{"formula": "LiNbO3-type zinc metastannate", "xc": "r²SCAN", "r2SCAN phonon thermal conductivity in the a direction at 300 K from Boltzmann transport theory [W/(m K)]": 7.65, "lattice thermal conductivity along the b axis at 300 K (BTE, r2SCAN) [W/(m K)]": 7.65, "phonon thermal conductivity along the c axis at 300 K from r2SCAN Boltzmann transport calculations [W/(m K)]": 8.73, "mean free path above which phonons carry half of the heat at 300 K (Boltzmann transport, r²SCAN) [nm]": 57.4, "isotopically pure average lattice thermal conductivity at 300 K (r2SCAN, BTE) [W/(m K)]": 8.11, "r2SCAN BTE 4ph share of heat-carrying phonon scattering at T = 300 K [%]": 13.0}
{"formula": "chalcopyrite cadmium tin phosphide", "sg": "I4̄2d", "xc": "r²SCAN+rVV10", "r2SCAN phonon thermal conductivity in the a direction at 300 K from Boltzmann transport theory [W/(m K)]": 16.68, "lattice thermal conductivity along the b axis at 300 K (BTE, r2SCAN) [W/(m K)]": 16.68, "phonon thermal conductivity along the c axis at 300 K from r2SCAN Boltzmann transport calculations [W/(m K)]": 16.78, "mean free path above which phonons carry half of the heat at 300 K (Boltzmann transport, r²SCAN) [nm]": 309.8, "isotopically pure average lattice thermal conductivity at 300 K (r2SCAN, BTE) [W/(m K)]": 17.47, "r2SCAN BTE 4ph share of heat-carrying phonon scattering at T = 300 K [%]": 18.9, "experimental value": "thermal conductivity 14 W/(m K) (chalcopyrite, 300 K)"}
{"formula": "AgAl₂AsSe₂", "sg": "I4̄m2", "xc": "r²SCAN+rVV10", "r2SCAN phonon thermal conductivity in the a direction at 300 K from Boltzmann transport theory [W/(m K)]": 2.61, "lattice thermal conductivity along the b axis at 300 K (BTE, r2SCAN) [W/(m K)]": 2.61, "phonon thermal conductivity along the c axis at 300 K from r2SCAN Boltzmann transport calculations [W/(m K)]": 0.76, "mean free path above which phonons carry half of the heat at 300 K (Boltzmann transport, r²SCAN) [nm]": 11.6, "isotopically pure average lattice thermal conductivity at 300 K (r2SCAN, BTE) [W/(m K)]": 2.01, "r2SCAN BTE 4ph share of heat-carrying phonon scattering at T = 300 K [%]": 23.1}
{"formula": "Cd₂SeS", "sg": "P3m1", "xc": "r²SCAN", "r2SCAN phonon thermal conductivity in the a direction at 300 K from Boltzmann transport theory [W/(m K)]": 8.04, "lattice thermal conductivity along the b axis at 300 K (BTE, r2SCAN) [W/(m K)]": 8.04, "phonon thermal conductivity along the c axis at 300 K from r2SCAN Boltzmann transport calculations [W/(m K)]": 8.08, "mean free path above which phonons carry half of the heat at 300 K (Boltzmann transport, r²SCAN) [nm]": 204.7, "isotopically pure average lattice thermal conductivity at 300 K (r2SCAN, BTE) [W/(m K)]": 8.26, "r2SCAN BTE 4ph share of heat-carrying phonon scattering at T = 300 K [%]": 36.6}
{"formula": "BaGaIO₆", "sg": "P312", "xc": "r²SCAN", "r2SCAN phonon thermal conductivity in the a direction at 300 K from Boltzmann transport theory [W/(m K)]": 7.04, "lattice thermal conductivity along the b axis at 300 K (BTE, r2SCAN) [W/(m K)]": 7.04, "phonon thermal conductivity along the c axis at 300 K from r2SCAN Boltzmann transport calculations [W/(m K)]": 4.41, "mean free path above which phonons carry half of the heat at 300 K (Boltzmann transport, r²SCAN) [nm]": 27.5, "isotopically pure average lattice thermal conductivity at 300 K (r2SCAN, BTE) [W/(m K)]": 6.20, "r2SCAN BTE 4ph share of heat-carrying phonon scattering at T = 300 K [%]": 5.5}
{"formula": "chalcopyrite copper gallium disulfide", "xc": "r²SCAN", "r2SCAN phonon thermal conductivity in the a direction at 300 K from Boltzmann transport theory [W/(m K)]": 10.66, "lattice thermal conductivity along the b axis at 300 K (BTE, r2SCAN) [W/(m K)]": 10.66, "phonon thermal conductivity along the c axis at 300 K from r2SCAN Boltzmann transport calculations [W/(m K)]": 12.01, "mean free path above which phonons carry half of the heat at 300 K (Boltzmann transport, r²SCAN) [nm]": 220.4, "isotopically pure average lattice thermal conductivity at 300 K (r2SCAN, BTE) [W/(m K)]": 11.18, "r2SCAN BTE 4ph share of heat-carrying phonon scattering at T = 300 K [%]": 13.1, "experimental value": "thermal conductivity 9.3 W/(m K) (295 K)"}
{"formula": "Ca6Al2O", "sg": "C2/m", "xc": "r²SCAN", "remark": "without scattering by electrons or spins; metallic, and in good metals electrons carry most of the heat; the lattice part leaves out scattering by electrons, so may be too high", "r2SCAN phonon thermal conductivity in the a direction at 300 K from Boltzmann transport theory [W/(m K)]": 1.99, "lattice thermal conductivity along the b axis at 300 K (BTE, r2SCAN) [W/(m K)]": 1.57, "phonon thermal conductivity along the c axis at 300 K from r2SCAN Boltzmann transport calculations [W/(m K)]": 1.62, "isotopically pure average lattice thermal conductivity at 300 K (r2SCAN, BTE) [W/(m K)]": 1.79, "κ_L along the highest-κ direction at 300 K (r2SCAN, BTE) [W/(m K)]": 2.14}
{"formula": "CdZn₄Te₅", "sg": "P3m1", "xc": "r²SCAN+rVV10", "r2SCAN phonon thermal conductivity in the a direction at 300 K from Boltzmann transport theory [W/(m K)]": 6.91, "lattice thermal conductivity along the b axis at 300 K (BTE, r2SCAN) [W/(m K)]": 6.91, "phonon thermal conductivity along the c axis at 300 K from r2SCAN Boltzmann transport calculations [W/(m K)]": 3.95, "mean free path above which phonons carry half of the heat at 300 K (Boltzmann transport, r²SCAN) [nm]": 88.2, "isotopically pure average lattice thermal conductivity at 300 K (r2SCAN, BTE) [W/(m K)]": 6.09, "r2SCAN BTE 4ph share of heat-carrying phonon scattering at T = 300 K [%]": 24.0}